Computed values

| Compound | Symmetry | Case | Theory | B_0 [GPa] | experiment |
|---|---|---|---|---|---|
| cadmium sulfide CdS | P6₃mc, hexagonal | on the lattice of CdSe | Stillinger-Weber (force field) | 45 | unstrained CdS (wurtzite, P63mc): bulk modulus 62 GPa (298 K) |
| indium telluride InTe | P6₃/mmc, hexagonal | - | PBE+D3(BJ) | 24 | InTe (I4/mcm): bulk modulus 28.7 GPa (high-pressure diffraction) |
| Ti-Ta-Ru-Al compound TiTaRuAl | P4mm, tetragonal | - | PET-OMat-S (machine-learned potential) | 155 | - |
| thallium aluminum telluride TlAlTe₂ | I4/mcm, tetragonal | - | PET-OMAD-S (machine-learned potential) | 26 | - |
| Ge2 Si6 Ta1 W3 | Cm, monoclinic | - | PET-MAD-S 1.6 (machine-learned potential) | 180 | - |
| W2MoN3 | P-6m2 | - | PET-MAD-S 1.6 (machine-learned potential) | 320 | - |
| Al1 As2 Ga2 Sb1 | P3m1, trigonal | - | PET-MAD-S 1.6 (machine-learned potential) | 58 | - |
| In2 P1 Sb1 | P3m1, trigonal | - | PBE | 45 | - |
| yttrium molybdenum nitride YMo₄N₅ | P4/mmm, tetragonal | - | PET-OMAD-S (machine-learned potential) | 127 | - |
| dhcp Al | - | - | r2SCAN+D3(BJ) | 96 | Al (Fm-3m): bulk modulus 76 GPa (polycrystal, average value) |
| zinc mercury sulfide Zn₄HgS₅ | I4̄m2, tetragonal | - | MACE-MPA-0 (machine-learned potential) | 66 | - |
| N4 Si1 Zr2 | I4̄2d, tetragonal | - | PET-MAD-S 1.6 (machine-learned potential) | 181 | - |